First-principles data

With HSE06, we obtain for rhombohedral KNbO3 an a of 5.671 Å, a unit cell dimension c of 6.982 Å, a ρ of 4.611 g/cm3 and a mean nearest-neighbor separation of 2.048 Å. In experiments on KNbO3 (rhombic, Amm2), the density is 4.64 g/cm³.

With r2SCAN+rVV10, we obtain for ClISn (Pnma) ([010] axis strained uniaxially by -1%) an a of 8.553 Å, a lattice constant b of 4.340 Å, a unit cell dimension c of 10.21 Å, a ρ of 4.924 g/cm3, a mean nearest-neighbor separation of 2.772 Å and a shortest bond length from Sn to its first coordination sphere of 2.622 Å. In the lab, ClISn (Pnma) shows a = 8.42, b = 4.43, c = 10.04 Å (X-ray diffraction, on the paper's own axes).

Calculations on C2Ge3Pb (P3m1) with r2SCAN yield an a of 3.674 Å, a unit cell dimension c of 9.180 Å, a ρ of 6.951 g/cm3, a mean nearest-neighbor separation of 2.062 Å, a shortest bond length from Ge to its first coordination sphere of 1.948 Å and a first-shell Ge bond distance (max.) of 2.199 Å.

Calculations on Hf2V3Co (R-3m) (at 5 GPa) with r2SCAN yield an a of 5.045 Å, a unit cell dimension c of 12.25 Å, a ρ of 10.49 g/cm3, a mean nearest-neighbor separation of 2.649 Å, a shortest bond length from Hf to its first coordination sphere of 2.931 Å and a first-shell Hf bond distance (max.) of 3.081 Å.

With r2SCAN, we obtain for InSc2Al4N7 (R3m) (-1% biaxial strain in the (0001) plane) an a of 3.210 Å, a unit cell dimension c of 56.87 Å, a ρ of 4.031 g/cm3, a mean nearest-neighbor separation of 1.936 Å, a shortest bond length from Sc to its first coordination sphere of 2.036 Å and a first-shell Sc bond distance (max.) of 2.136 Å.

With PBEsol, we obtain for GaNTi3 (Cmcm) an a of 3.069 Å, a lattice constant b of 10.52 Å, a unit cell dimension c of 8.224 Å, a ρ of 5.686 g/cm3 and a mean nearest-neighbor separation of 2.184 Å.

Calculations on GaBN2 (P3m1) with PBEsol yield an a of 2.873 Å, a unit cell dimension c of 4.784 Å, a ρ of 5.269 g/cm3, a mean nearest-neighbor separation of 1.651 Å, a shortest bond length from N to its first coordination sphere of 1.505 Å and a first-shell N bond distance (max.) of 1.925 Å.

With HSE06+D3, we obtain for C8H8OSe2 (P-1) (external pressure of 2 GPa) an a of 6.567 Å, a lattice constant b of 7.704 Å, a unit cell dimension c of 8.052 Å, a ρ of 2.475 g/cm3, a mean nearest-neighbor separation of 1.224 Å and a shortest bond length from C to its first coordination sphere of 1.086 Å.

With HSE06, we obtain for Cu2HgS2Te2Zr (C2) ([001] axis strained uniaxially by -0.75%) an a of 13.16 Å, a lattice constant b of 5.927 Å, a unit cell dimension c of 5.875 Å, a ρ of 5.951 g/cm3, a mean nearest-neighbor separation of 2.458 Å and a shortest bond length from S to its first coordination sphere of 2.328 Å.

Calculations on Ir2O8TiW (Cmm2) (+0.5% equibiaxial strain in (100)) with r2SCAN yield an a of 6.616 Å, a lattice constant b of 6.754 Å, a unit cell dimension c of 5.945 Å, a ρ of 9.303 g/cm3, a mean nearest-neighbor separation of 1.932 Å and a shortest bond length from O to its first coordination sphere of 1.866 Å.

With HSE06+D3, we obtain for As2C2F12N2Te4 (P21/c) (external pressure of 1 GPa) an a of 6.556 Å, a lattice constant b of 10.29 Å, a unit cell dimension c of 12.85 Å, a ρ of 3.945 g/cm3, a mean nearest-neighbor separation of 1.798 Å and a shortest bond length from N to its first coordination sphere of 1.153 Å.

Calculations on FeLaO6Ru2 (R3) with r2SCAN yield an a of 5.413 Å, a unit cell dimension c of 13.77 Å, a ρ of 7.030 g/cm3, a mean nearest-neighbor separation of 2.051 Å, a shortest bond length from Fe to its first coordination sphere of 2.049 Å and a first-shell Fe bond distance (max.) of 2.146 Å.

With r2SCAN, we obtain for GeO8Ti2Zr (Cm) (external pressure of 2.5 GPa) an a of 10.57 Å, a lattice constant b of 3.796 Å, a unit cell dimension c of 7.554 Å, a ρ of 4.545 g/cm3, a mean nearest-neighbor separation of 1.909 Å and a shortest bond length from O to its first coordination sphere of 1.861 Å.

With r2SCAN, we obtain for FeSi (Pm-3m) (+1.5% biaxial strain in the (111) plane) an a of 2.742 Å, a ρ of 6.763 g/cm3, a mean nearest-neighbor separation of 2.330 Å, a shortest bond length from Fe to its first coordination sphere of 2.330 Å, a first-shell Fe bond distance (max.) of 2.389 Å and an out-of-plane strain normal to (111) of -1.299 %. Measurements on FeSi (Pm-3m) find a = 2.77 Å (film, X-ray diffraction). Measurements on unstrained FeSi (cubic, P213) find a density of 6.1 g/cm³ (298 K).

Calculations on CdSe4Zn3 (I-42m) with PBEsol yield an a of 5.754 Å, a unit cell dimension c of 11.47 Å, a ρ of 5.459 g/cm3 and a mean nearest-neighbor separation of 2.466 Å.

Calculations on HgP2 (P63/mmc) with HSE06+D3 yield an a of 3.247 Å, a unit cell dimension c of 14.87 Å, a ρ of 6.422 g/cm3, a mean nearest-neighbor separation of 2.571 Å, a shortest bond length from Hg to its first coordination sphere of 3.247 Å and a first-shell Hg bond distance (max.) of 3.632 Å.